First-principles data

MACE-MPA-0 (machine-learned potential) run on tetragonal ordered InP0.5Sb0.5 (P-4m2) finished: average volume per atom = 25.2 Å3/atom
r2SCAN+D3(BJ) run on CS2 (R-3m) finished: average volume per atom = 26.3 Å3/atom
r2SCAN+D3(BJ) run on triclinic C18H8B2N4O4 (P-1), at a pressure of 1 GPa finished: average volume per atom = 10.3 Å3/atom [experimental value: C18H8B2N4O4 (P-1) at ambient pressure: volume = 11.64 Å³/atom (173 K, diffraction)]
MACE-MPA-0 (machine-learned potential) run on Hf2TiNi4Ge4 (Immm) finished: average volume per atom = 14.7 Å3/atom
MACE-MPA-0+D3(BJ) (machine-learned potential) run on Sn2ZrPbO6 (P4mm), at 5 GPa finished: average volume per atom = 13.9 Å3/atom
r2SCAN+SOC run on hexagonal CaZnGe (P6_3/mmc) finished: average volume per atom = 21.6 Å3/atom
GGA-PBEsol run on hexagonal lanthanum oxysulfide (P-3m1) finished: average volume per atom = 19.2 Å3/atom [experimental value: volume = 19.70 Å³/atom (diffraction)]
r²SCAN run on orthorhombic TiTaRe2Mo2 (Imm2), at a pressure of 20 GPa finished: average volume per atom = 15.5 Å3/atom